Cd1 O4 Se1 (Cmcm, no. 63), +1.5% uniaxial strain along [100] / PBE / volume 15 Å³/atom
CsPbIBr2 (P4/mmm) / r2SCAN / formation energy -1.5 eV/atom
O3 Sn1 Zn1 (R32, no. 155), -1.2% biaxial strain in the (0001) plane / LDA / theoretical band gap 0.8 eV; vs experiment: unstrained O3 Sn1 Zn1 (R-3): band gap 3.7 eV (powder, optical absorption)
beta-tridymite SiO₂, -3% biaxial strain in the (11-20) plane, other dimensions held / PBE+D3(BJ) / mean electron effective mass 1.26 m_e; vs experiment: SiO2 (amorphous): electron mass 0.5 m_e (film, tunnelling effective mass, thermally grown thin oxide, Fowler-Nordheim tunnelling)